{"formula": "antiferroelectric KCN(001) surface", "case": "21.1 Å film", "xc": "PBEsol+D3(BJ)", "remark": "doubtful: it includes the strain energy of another functional's geometry", "surface energy per unit area [J m-2]": 0.39}
{"formula": "monoclinic ScBi2S4Cl", "sg": "C2/m, no. 12", "xc": "vdW-DF-cx", "calculated energy gap [eV]": 1.71}
{"formula": "MgPd2Cu", "case": "(110)-oriented film, about 11 Å thick, with Mn for the outermost Cu", "xc": "r2SCAN", "magnetic moment [Bohr magnetons per atom]": 0.46}
{"formula": "trigonal MgZn2O3", "sg": "P-3m1, no. 164", "xc": "HSE06", "length of lattice vector a [Å]": 3.008, "unit-cell edge length c [Å]": 7.351, "calculated density [g/cc]": 5.854, "nearest-neighbor distance averaged over all atoms [Å]": 2.118, "minimum atomic pair distance r_min [Å]": 2.103}
{"formula": "tetragonal La2Pd2In", "sg": "P4/mbm, no. 127", "case": "Ag_{Pd} defect, 1 in 12", "xc": "PBEsol", "D(E) averaged from about 0.4 eV below to about 0.4 eV above EF [states/eV per atom]": 0.670}
{"formula": "orthorhombic Ti3SiO(110) surface", "sg": "Cmcm, no. 63", "case": "11.9 Å film", "xc": "BEEF-vdW", "remark": "doubtful: it includes the strain energy of another functional's geometry", "surface energy per unit area [J m-2]": 2.10}
{"formula": "monoclinic ordered Hg0.4Zn0.6Se", "sg": "Cm, no. 8", "case": "Se_{Hg}^0 defect (site 2 of 2), 30-atom cell, from the pure elements", "xc": "PBEsol", "defect formation enthalpy ΔHf [eV]": 1.45}
{"formula": "rhombohedral Zn7S5SeTe", "sg": "R3m, no. 160", "case": "Vac_{Zn}^0 defect (site 1 of 7), 42-atom cell, from the pure elements", "xc": "HSE06", "remark": "doubtful: it includes the strain energy of another functional's geometry", "defect formation enthalpy ΔHf [eV]": 4.20}
{"formula": "tetragonal ordered In0.8Al0.2P(100) surface", "sg": "I-4m2, no. 119", "case": "4.1 Å film", "xc": "LDA", "calculated Eg (direct) [eV]": 1.787, "observed": "In0.8Al0.2P (P63mc): band gap 1.8 eV (nanostructure, 300 K, broad cathodoluminescence peak assigned to the shell)"}
{"formula": "tetragonal Ca2Pt3AuGe4", "sg": "P-4m2, no. 115", "case": "B_{i}^0 defect, 30-atom cell", "xc": "OFR2", "D(E) averaged from about 0.4 eV below to about 0.4 eV above EF [states/eV per atom]": 0.411}
{"formula": "trigonal Cd6S2Se3Te", "sg": "P31m, no. 157", "xc": "PBEsol", "bulk modulus [GPa]": 53}
{"formula": "YIrSi3", "sg": "I4mm", "case": "(100) surface, 6.2 Å film", "xc": "HSE12s", "remark": "doubtful: it includes the strain energy of another functional's geometry", "surface energy per unit area [J m-2]": 1.42}
{"formula": "tetragonal LaRu2Ga2B", "sg": "P4/mmm, no. 123", "case": "Cd_{Ga} defect, 1 in 8", "xc": "r2SCAN+SOC", "D(E) averaged from about 0.4 eV below to about 0.4 eV above EF [states/eV per atom]": 0.353}
{"formula": "Y2RhGa3", "sg": "P63/mmc", "xc": "PBEsol", "bulk modulus [GPa]": 105}
{"formula": "tetragonal Sc4PtIn3(110) surface", "sg": "P4/mmm, no. 123", "case": "6.8 Å film", "xc": "r2SCAN", "nearest-neighbor distance averaged over all atoms [Å]": 2.969, "slab thickness between the outermost nuclei [Å]": 4.741, "minimum atomic pair distance r_min [Å]": 2.635}
{"formula": "monoclinic ordered Mg0.5Zn2.5Au", "sg": "C2/m, no. 12", "xc": "PBEsol", "D(E) averaged from about 0.4 eV below to about 0.4 eV above EF [states/eV per atom]": 0.272}
{"formula": "IrBiO4", "case": "(001) film, about 7 Å thick (on the ordered crystal's own axes)", "xc": "r2SCAN", "D(E) averaged from about 0.2 eV below to about 0.2 eV above EF [states/eV per atom]": 0.592}
{"formula": "monoclinic Nb2TiC3", "sg": "C2/m, no. 12", "case": "Vac_{C}^0 defect (site 1 of 2), 36-atom cell, from the pure elements", "xc": "PBEsol", "defect formation enthalpy ΔHf [eV]": 0.17}
{"formula": "monoclinic NiAg3Al", "sg": "Cm, no. 8", "xc": "PBEsol+DMFT", "largest screened d-shell local moment in the paramagnetic phase [μB]": 0.517, "maximum instantaneous local moment of a d shell [μB]": 1.024, "mass enhancement m*/m": 2.540}
{"formula": "triclinic Cu3AgN4C4O4", "sg": "P-1, no. 2", "xc": "HSE06+D3(BJ)", "strong-absorption onset (α = 10 μm⁻¹) [eV]": 3.857, "reflectivity R(λ = 589 nm) [%]": 14.03, "RI at 589 nm": 2.197, "imaginary part of the refractive index at 589 nm": 0.000, "RI at 193 nm": 1.752, "imaginary part of the refractive index at 193 nm": 1.550}
{"formula": "orthorhombic ordered Li2MnBr3.5Cl0.5", "sg": "Imm2, no. 44", "case": "far pair", "xc": "mBEEF", "M_tot per cell [μB]": 20, "largest local magnetic moment (spin contribution) [μB]": 4.564}
{"formula": "tetragonal ordered K0.5Rb0.5CaAs", "sg": "P4mm, no. 99", "xc": "DD-RSH-CAM", "calculated energy gap [eV]": 2.24}
{"formula": "tetragonal MnRu2As", "sg": "P4/mmm, no. 123", "case": "H_{i}^0 defect, 32-atom cell", "xc": "r2SCAN+rVV10", "D(E) averaged from about 0.4 eV below to about 0.4 eV above EF [states/eV per atom]": 0.505, "spin polarisation near the Fermi level [%]": 67.95, "M_tot per cell [μB]": 31.2, "largest local magnetic moment (spin contribution) [μB]": 3.647}
{"formula": "RbCrSe2", "sg": "R-3m", "xc": "PET-OMat-S (machine-learned potential)", "bulk modulus [GPa]": 44}